DFT results

Crystal  Symmetry  expt.  Theory  Remark  Result
Eu3S4  I-43d  -  revPBE  -  magnetic moment 2.7 μB/atom
Ta4AlC3  P6_3/mmc  shear modulus = 132 GPa (β, 413 MAX phase), Young's modulus = 324 GPa (β, 413 MAX phase), Poisson's ratio = 0.23 (β)  LAK  -  isotropic shear modulus 160 GPa; isotropic Young's modulus 394 GPa; isotropic Poisson's ratio 0.233; elastic constant C11 459 GPa; elastic constant C12 157 GPa; elastic constant C13 148 GPa
Be  P63/mmc  shear modulus = 140 GPa (293 K), Young's modulus = 290 GPa (hcp), Poisson's ratio = 0.08 (I-70-A optical grade), C11 = 293.6 GPa (single crystal, 300 K), C12 = 26.7 GPa (hcp, single crystal, 298 K), C13 = 14 GPa (single crystal, 298 K, adiabatic)  revTPSS  -  isotropic shear modulus 161 GPa; isotropic Young's modulus 336 GPa; isotropic Poisson's ratio 0.0450; elastic constant C11 317 GPa; elastic constant C12 27.3 GPa; elastic constant C13 8.9 GPa
1T-TiSe2  -  -  r²SCAN+rVV10  -  formation energy -1.3 eV/atom
Cu4O3  I41/amd  a = 5.84, c = 9.93 Å (paramelaconite, tetragonal)  HSE06+D3  -  lattice constant a 5.751 Å; lattice constant c 9.841 Å
Ba2BiInSe5  Cmc2_1  a = 4.328, b = 19.117, c = 13.181 Å (293 K, diffraction, on the paper's own axes)  r²SCAN0  -  lattice constant a 4.320 Å; lattice constant b 19.252 Å; lattice constant c 13.325 Å
KAg2SbS4  I-42m  volume = 25.01 Å³/atom (diffraction)  r²SCAN+rVV10  -  volume 25 Å³/atom
CaF2-type CoSi2  -  Debye temperature = 520 K (calorimetric, low-temperature specific heat)  revPBE  -  longitudinal speed of sound 7.32 km/s; transverse speed of sound 3.67 km/s; Debye temperature 517 K
defect chalcopyrite HgIn2Te4  -  volume = 33.81 Å³/atom (diffraction)  PBEsol  -  volume 34 Å³/atom
zircon-type YVO4  -  -  r²SCANh  -  formation energy -3.3 eV/atom
SrCd2Sb2  P-3m1  a = 4.709, c = 7.822 Å (diffraction)  LAK  -  lattice constant a 4.854 Å; lattice constant c 8.038 Å
TmFeO3  Pnma  -  PBE  -  electronic permittivity 12.1
Re3B  Cmcm  volume = 12.21 Å³/atom (diffraction)  PBEsol  -  volume 12 Å³/atom
rock-salt YbS  Fm-3m  zone-centre LO phonon = 276 cm⁻¹ (77 K, IR)  RPBE  the same as without the splitting, since it is a metal in RPBE  highest phonon at Γ with LO-TO splitting 195 cm⁻¹
Co3Sn2S2  R-3m  -  HSE06, corrected for spin-orbit coupling  -  formation energy -0.3 eV/atom
α-BaZn2As2  Pnma  a = 10.01, b = 4.246, c = 10.91 Å (diffraction, on the paper's own axes)  LAK  -  lattice constant a 10.246 Å; lattice constant b 4.303 Å; lattice constant c 11.044 Å